Simulation summary

C14 Fe2Nb, (0001)-plane biaxial strain: -1% by GGA-PBE → theoretical band gap 0.00 eV
C3Nb2Ta (C2/m, monoclinic), chemically ordered, Immm by PBEsol+SOC → theoretical band gap 0.00 eV
elemental silicon (Pm-3m, cubic), (111)-plane biaxial strain: -2% by PW91 → theoretical band gap 0.00 eV [experimental value: unstrained Si (cubic, Fd-3m): band gap 1.12 eV (298 K)]
HfGe2SiO8 (C2) by r²SCAN → theoretical band gap 5.02 eV
GePdPtSi (P2_1/m, monoclinic), (100)-plane biaxial strain: +0.5% by r²SCAN → theoretical band gap 0.00 eV
GeF2 (P212121), -4.5% biaxial strain in the (100) plane, other dimensions held by HSE06@PBE → theoretical band gap 5.19 eV
NbP3Ta2 (P-3m1, trigonal) by GGA-PBEsol → theoretical band gap 0.00 eV
AgCs6CuO2 (P-6m2, hexagonal), -1.5% (0001) biaxial strain, out-of-plane dimension fixed by HSE (remark: doubtful: the k-points may have missed a band edge, or a crossing of bands) → theoretical band gap 2.30 eV
zinc-blende CdSe (F-43m) by GW (G₀W₀@PBE) → theoretical band gap 1.27 eV [experimental value: band gap 1.7 eV (zincblende, 300 K)]
WMoS4 (Pmma), at 4 GPa by HSE → theoretical band gap 1.08 eV [experimental value: WMoS4 (alloy, P63/mmc) at ambient pressure: band gap 1.4 eV (photoluminescence at ambient conditions)]
MoSSe (P-6m2, hexagonal) by LDA (VWN) → theoretical band gap 0.65 eV [experimental value: MoSSe (P3m1): band gap 1.96 eV (film, 1 layer, 13 K, scanning tunnelling spectroscopy)]
GaAlPAs (R3m), +1% biaxial strain in the (11-20) plane by HSE06@PBE → theoretical band gap 1.85 eV
Hg6ZnSeTe6 (R3m), +2% biaxial strain in the (0001) plane, other dimensions held by WC → theoretical band gap 0.00 eV
cubic perovskite lanthanum aluminium oxide by GW (G₀W₀@PBEsol) → theoretical band gap 4.80 eV [experimental value: LaAlO3 (perovskite): band gap 5.6 eV (d-state bandgap)]
Pb4SSeTe2 (R3m, rhombohedral), (0001)-plane biaxial strain: +3% by HSE (remark: doubtful: the step to a band edge, which was taken from another method's bands, may not hold here) → theoretical band gap 0.56 eV
GeN4Si2 (Cc, monoclinic) by HSE06@PBE → theoretical band gap 4.96 eV